- Pd2PtAl in I4/mcm: r2SCAN volume 14.6 Å3/atom
- LaYNb in #129: r2SCAN volume 29.1 Å3/atom
- SrGa2Ge in #62: r2SCAN volume 22.9 Å3/atom
- C22H10O4 in #2: r²SCAN+rVV10 volume 9.9 Å3/atom [experiment: volume = 10.54 Å³/atom (293 K, diffraction)]
- Sr4Ni in #221: r2SCAN volume 43.5 Å3/atom
- Hf5Se4 in #87: r2SCAN volume 21.2 Å3/atom
- Nb4AuGeC2 in #187: r2SCAN volume 14.7 Å3/atom
- Ca2CoO4 in Immm: r²SCAN+U volume 11.4 Å3/atom
- Mo2NiPt in #25: r2SCAN volume 14.1 Å3/atom
- La4AsPTe2 in P2/m: r²SCAN+rVV10 volume 31.0 Å3/atom
- Ba3AuSn3 in #12: r2SCAN volume 36.2 Å3/atom
- La2Pt3Al9 in #15: r2SCAN volume 17.8 Å3/atom
- BaSrH2F6 in #15: r2SCAN volume 12.9 Å3/atom
- AgAu12Zn3 in #123: r2SCAN volume 16.9 Å3/atom
- RbMgCoCl5 in #15: r²SCAN+U+rVV10 volume 25.9 Å3/atom
- TaFe2Pt8 in #12: r2SCAN volume 15.0 Å3/atom
- NaPu2Br6 in #146: r²SCAN+rVV10 volume 34.4 Å3/atom
- TlReF6 in R-3m: r2SCAN volume 17.0 Å3/atom
- Y2Co2Ga3 in C2/m: r2SCAN volume 17.5 Å3/atom
- Y2Pt4CuSi3 in #115: r2SCAN volume 17.2 Å3/atom
- Sc6IrCu2 in #71: r2SCAN volume 19.4 Å3/atom
- MnPdGa2 in #123: r2SCAN volume 14.3 Å3/atom
- tetrabromophosphonium tribromide (PBr7) in #62: r²SCAN+rVV10 volume 32.1 Å3/atom [experiment: volume = 34.08 Å³/atom (diffraction)]
- Ac2TiN3H in Immm: r2SCAN volume 14.9 Å3/atom
- Cu2HgSiSe3S in #8: r2SCAN volume 21.6 Å3/atom
- BaAg2SiTe3S in #8: r²SCAN+rVV10 volume 29.5 Å3/atom
- LaPd2P2 in #129: r2SCAN volume 18.0 Å3/atom
- Rb3Ce3YS8 in R-3m: r²SCAN+rVV10 volume 30.2 Å3/atom
- TaNbV4 in #216: r2SCAN volume 15.0 Å3/atom
- La5Rh2Ge in #140: r2SCAN volume 27.4 Å3/atom
- Mg14ZnMnO16 in #123: r²SCAN+U volume 9.4 Å3/atom
- Fe2PdP in #63: r2SCAN volume 12.7 Å3/atom